[SCAN] TaSiP (P4/nmm): volume = 14.9 Å³ per atom
[PBEsol] La2PtAuGa4Al8 (I4/mmm): volume = 18.9 Å³ per atom
[r²SCAN+D3(BJ)] C14H12F12I2N2 (P-1), pressurized to 4 GPa: volume = 9.7 Å³ per atom [expt.: C14H12F12I2N2 (P-1) at ambient pressure: volume = 12.08 Å³/atom (90 K, diffraction)]
[PBEsol] Pb4MgS3Se2 (I4mm): volume = 25.4 Å³ per atom
[PBEsol] Ti3Ni5Al2 (P4/mmm): volume = 12.6 Å³ per atom
[MACE-MPA-0 (machine-learned potential)] BiAlO3 (P2_1/m): volume = 13.9 Å³ per atom
[r2SCAN] Sc4PdPt2Ga (R-3m), +1.5% uniaxial strain along [0001]: volume = 18.1 Å³ per atom
[PBEsol] MoTaNb2W4 (C2/m): volume = 16.2 Å³ per atom
[PBEsol] TiNb3Co7Ni (R3m): volume = 12.1 Å³ per atom
[r2SCAN] Sc5Cu4Al (P4/mmm), +1.5% axial strain in the [100] direction: volume = 17.5 Å³ per atom
[PBEsol] CdSnAs2 (Ama2), (001) biaxial strain, ε = +0.75%: volume = 28.3 Å³ per atom
[PBEsol] LiFeSe2 (R-3m): volume = 16.4 Å³ per atom
[PET-OMat-S (machine-learned potential)] perovskite MnTiO3 (remark: not the ground state): volume = 10.6 Å³ per atom [expt.: MnTiO3 (R-3): volume = 10.89 Å³/atom (diffraction)]
[EAM (force field)] Pd2AgCu3 (I4/mmm), I4/mmm ordering, 56% unlike pairs (remark: doubtful: it relaxed to a cell whose proportions differ from the given one's by over 8%): volume = 14.0 Å³ per atom
[r2SCAN] LaPtGa3 (I4mm): volume = 20.0 Å³ per atom
[PBEsol] HgTe (P4_2/mnm): volume = 36.6 Å³ per atom [expt.: HgTe (F-43m): volume = 33.70 Å³/atom (diffraction)]